Computed values

formula, space group, case, method, result, experiment
rhombohedral GeTe, -, -, rSCAN, cell volume per atom 27.9 Å³ per atom, GeTe (Fm-3m): volume = 27.27 Å³/atom (diffraction)
B1 NaBr, -, -, GLLB-SC, average electron effective mass 0.37 m0, -
Ti2N2O, "Cmc21, no. 36", -, PW91, calculated Eg^dir 2.116 eV, -
SiBr4, "P21/c, no. 14", +1.5% (100) biaxial strain, r2SCAN+D3(BJ), harmonic average of the effective mass of holes over crystal directions 2.193 m0; strain energy per atom 0.513 meV/atom; average in-plane stress (σxx + σyy)/2 (tensile > 0) 0.201 GPa, -